Calculated properties

- C2Co3Fe3Mg2 (P4mm): r2SCAN density of states within about 0.2 eV of the Fermi energy 0.689 states/eV per atom, spin polarisation near the Fermi level -17.86 %, maximum local spin moment 2.328 μ_B
- BCRu (P-6m2): r2SCAN density of states within about 0.2 eV of the Fermi energy 0.446 states/eV per atom, average Fermi velocity 5.196 10⁵ m/s, spin polarisation near the Fermi level -28.87 %, maximum local spin moment 1.349 μ_B
- face-centered cubic Al: PBE density of states within about 0.2 eV of the Fermi energy 0.395 states/eV per atom, average Fermi velocity 15.12 10⁵ m/s, shear modulus (VRH average) 30.92 GPa, E_VRH 81.93 GPa, C11 113.2 GPa, C12 60.31 GPa [measured: shear modulus = 26 GPa (typical value), Young's modulus = 70 GPa (thin rod), C11 = 106.8 GPa (fcc, 298 K), C12 = 60.7 GPa (fcc, single crystal)]
- Co3Mn (P4/mmm): PBEsol density of states within about 0.2 eV of the Fermi energy 1.224 states/eV per atom, average Fermi velocity 1.997 10⁵ m/s, spin polarisation near the Fermi level -26.54 %, maximum local spin moment 2.927 μ_B [measured: Co0.75Mn0.25 (alloy, Fm-3m): ordered moment = 0.6 μB (for Co, average moment)]
- Ga2Se2Te, sheet, on the lattice of Sb2Se2Te: LDA (VWN) density of states within about 0.2 eV of the Fermi energy 0.809 states/eV per atom
- fcc Cu: PBE+rVV10L density of states within about 0.2 eV of the Fermi energy 0.302 states/eV per atom, average Fermi velocity 10.90 10⁵ m/s, shear modulus (VRH average) 53.42 GPa, E_VRH 143.0 GPa, C11 183.7 GPa, C12 129.2 GPa [measured: shear modulus = 48 GPa (polycrystal, 293 K), Young's modulus = 129.8 GPa (298 K, OFHC grade), C11 = 168.7 GPa (fcc, 300 K, resonant ultrasound spectroscopy), C12 = 121.4 GPa (single crystal, 300 K)]
- Al2B6Co (R-3m): PBEsol density of states within about 0.2 eV of the Fermi energy 0.379 states/eV per atom, spin polarisation near the Fermi level -50.57 %, maximum local spin moment 1.364 μ_B
- AlAsScV (Pm): PBEsol density of states within about 0.2 eV of the Fermi energy 0.485 states/eV per atom
- AgGeTm (P-62m), -4.5% biaxial strain in the (0001) plane, other dimensions held: LDA density of states within about 0.2 eV of the Fermi energy 3.767 states/eV per atom, spin polarisation near the Fermi level -88.25 %, maximum local spin moment 1.377 μ_B, E(ε) − E(0) 55.77 meV per atom, mean in-plane stress σ∥ (positive = tensile) -11.64 GPa [measured: AgGeTm (P-62m): ordered moment = 6.3 μB (for Tm, give or take 0.1, at 2 K, by neutron diffraction, on a single crystal)]
- Li3SnZn (R3m): r2SCAN density of states within about 0.2 eV of the Fermi energy 0.206 states/eV per atom
- Co2PtRuSi4 (Pm): SCAN density of states within about 0.2 eV of the Fermi energy 0.346 states/eV per atom
- A15 GaV3: r2SCAN density of states within about 0.2 eV of the Fermi energy 1.681 states/eV per atom
- C16 NiZr2, +1.6% biaxial strain in the (001) plane: TPSS density of states within about 0.2 eV of the Fermi energy 1.133 states/eV per atom
- AgInBi2 (Immm), -2% biaxial strain in the (001) plane: PBE density of states within about 0.2 eV of the Fermi energy 0.473 states/eV per atom, average Fermi velocity 9.112 10⁵ m/s, mean in-plane stress σ∥ (positive = tensile) -1.216 GPa
- Sr2In2AlPb (P3m1), +1.2% uniaxial strain along [1-100]: PBE density of states within about 0.2 eV of the Fermi energy 0.539 states/eV per atom, E(ε) − E(0) 0.190 meV per atom, σ (uniaxial, tension positive) 0.368 GPa
- As2Cr3Si4 (C222), on the lattice of V3Si4As2: PBEsol density of states within about 0.2 eV of the Fermi energy 0.612 states/eV per atom, spin polarisation near the Fermi level 31.43 %, maximum local spin moment 0.973 μ_B
- Cu3Ni (R-3m), +1% biaxial strain in the (0001) plane: LDA density of states within about 0.2 eV of the Fermi energy 0.492 states/eV per atom, average Fermi velocity 5.624 10⁵ m/s, E(ε) − E(0) 2.563 meV per atom, mean in-plane stress σ∥ (positive = tensile) 3.720 GPa
- AlB2-type LuSi2, +1% biaxial strain in the (0001) plane: r2SCAN density of states within about 0.2 eV of the Fermi energy 0.529 states/eV per atom, average Fermi velocity 7.329 10⁵ m/s, E(ε) − E(0) 2.326 meV per atom, mean in-plane stress σ∥ (positive = tensile) 2.159 GPa
- CoCuSn2 (P-3m1), -2.4% biaxial strain in the (11-20) plane: MS2 density of states within about 0.2 eV of the Fermi energy 0.550 states/eV per atom, average Fermi velocity 6.326 10⁵ m/s, E(ε) − E(0) 11.94 meV per atom, mean in-plane stress σ∥ (positive = tensile) -4.516 GPa
- CrSb2W (P-6m2): PBEsol (remark: not the ground state) density of states within about 0.2 eV of the Fermi energy 0.671 states/eV per atom, average Fermi velocity 2.810 10⁵ m/s, spin polarisation near the Fermi level -2.01 %, maximum local spin moment 2.617 μ_B
- Li3Pd (I4/mmm), on the lattice of Li3In: PBE density of states within about 0.2 eV of the Fermi energy 0.317 states/eV per atom, average Fermi velocity 6.489 10⁵ m/s, C11 11.88 GPa, C12 17.06 GPa, C13 7.38 GPa, C33 17.58 GPa
- antiperovskite Cr3GaN: LDA density of states within about 0.2 eV of the Fermi energy 0.952 states/eV per atom, shear modulus (VRH average) 134.1 GPa, E_VRH 347.6 GPa, C11 567.9 GPa, C12 143.2 GPa, C44 97.65 GPa
- PtReS4 (P2/m): optB88-vdW density of states within about 0.2 eV of the Fermi energy 0.571 states/eV per atom
- rock-salt HfC (Fm-3m): PBE density of states within about 0.2 eV of the Fermi energy 0.140 states/eV per atom, shear modulus (VRH average) 182.4 GPa, E_VRH 436.2 GPa, C11 508.0 GPa, C12 104.7 GPa, C44 170.5 GPa [measured: shear modulus = 182 GPa (NaCl type, 298 K, sample density 11.94 g/cm3, not fully dense), Young's modulus = 480 GPa (ceramic), C11 = 500 GPa, C12 = 114 GPa (B1 NaCl, 298 K), C44 = 180 GPa]
- Ni3Sn-type AlLa3 (P63/mmc): PBE density of states within about 0.2 eV of the Fermi energy 1.216 states/eV per atom
- CuIn2Li (F-43m): PBEsol density of states within about 0.2 eV of the Fermi energy 0.271 states/eV per atom
- ordered Ag2Sb0.5As0.5 (P4mm), -3% uniaxial strain along [100]: PBEsol density of states within about 0.2 eV of the Fermi energy 0.414 states/eV per atom
- Pb2NbSnO6 (P4/mmm): LDA density of states within about 0.2 eV of the Fermi energy 0.364 states/eV per atom
- 1T-Te2V: LDA (VWN) density of states within about 0.2 eV of the Fermi energy 0.902 states/eV per atom, average Fermi velocity 2.878 10⁵ m/s, maximum local spin moment 0.001 μ_B
- Ag3Cd3Sn2 (Pmm2), +1.5% shear strain between [001] and [100]: PBEsol density of states within about 0.2 eV of the Fermi energy 0.320 states/eV per atom, E(ε) − E(0) 0.206 meV per atom, shear stress component 0.231 GPa
- LaY (P-6m2), at 4 GPa: LDA density of states within about 0.2 eV of the Fermi energy 1.435 states/eV per atom
- TaCoCu (Imma): optB88-vdW density of states within about 0.2 eV of the Fermi energy 1.232 states/eV per atom